| compound | symmetry | case | theory | theoretical band gap in the cell [eV] | experimental value |
|---|---|---|---|---|---|
| ScGeSe3 | R-3, No. 148 | light: lamp, lifetime: 1, gap: G0W0, bands: semilocal | G0W0 from r2SCAN, with r2SCAN's spin-orbit correction | 2.24 | - |
| BeCdSn2P4 | I-4, No. 82 | - | HSE06, with r2SCAN's spin-orbit correction | 1.58 | - |
| RbLiMgS2 | I-4m2, No. 119 | - | HSE06, with r2SCAN's spin-orbit correction | 4.22 | - |
| Bi3InSe6 | Pm, No. 6 | light: 638, lifetime: 1, gap: HSE06, bands: semilocal | HSE06, with r2SCAN's spin-orbit correction | 0.64 | Bi1.5In0.5Se3 (alloy, R-3m): band gap = 0.6 eV (film, optical) |
| kesterite Cu2ZnGeS4 | I-4 | - | HSE06, with r2SCAN's spin-orbit correction | 1.94 | band gap = 2.25 eV (single crystal, spectroscopic ellipsometry at room temperature) |
| Cd3BeTe4 | P-43m, No. 215 | light: 638, lifetime: 1, gap: G0W0, bands: semilocal | G0W0 from r2SCAN, with r2SCAN's spin-orbit correction | 2.13 | - |
| InAsTe | Pnma, No. 62 | - | HSE06, with r2SCAN's spin-orbit correction | 0.70 | - |
| PtGeTe | P2_13, No. 198 | - | HSE06, with r2SCAN's spin-orbit correction | 0.51 | - |